Calculated properties

At the DFT (PBE) level, NbMo (space group Cmmm) shows a volume of 17 Å³ per atom.
At the DFT (PBE) level, Cr8Mn4Ge3Si (space group R-3m) shows a volume of 13 Å³ per atom.
At the r2SCAN meta-GGA level, TiZr2O6 (space group C222) shows a volume of 23 Å³ per atom.
As measured, ZnSnF6 (R-3) has a volume of 13.55 Å³/atom (diffraction). At the SevenNet-0+D3(BJ) (machine-learned potential) level, ZnSnF6 (space group Pm) shows a volume of 13 Å³ per atom.
According to DFT-LDA, Pt2Al3 (space group P-3m1) (at 12 GPa) has a volume of 15 Å³ per atom.
According to SevenNet-l3i5 (machine-learned potential), TaNbCr2Al2C2 (space group P3m1) has a volume of 13 Å³ per atom.
Experiment gives PbSe (Fm-3m) a volume of 28.67 Å³/atom (298 K, diffraction). At the r²SCAN+rVV10 level, PbSe (lead selenide) (space group F-43m) shows a volume of 39 Å³ per atom.
At the DFT-LDA level, InGa3P2Sb2 (space group R3m) shows a volume of 25 Å³ per atom.
According to SevenNet-0 (machine-learned potential), WS3 (tungsten trisulfide) (space group P6/mmm) (external pressure of 4 GPa) has a volume of 26 Å³ per atom.
According to PET-OMat-S (machine-learned potential), Ta2W3CN4 (space group P3m1) has a volume of 11 Å³ per atom.
According to SevenNet-0 (machine-learned potential), MnCoAs4 (space group P2/m) (+1% isotropic strain within the (001) plane) has a volume of 16 Å³ per atom.
According to PET-OMat-S (machine-learned potential), HfNb2CN2 (space group Immm) has a volume of 11 Å³ per atom.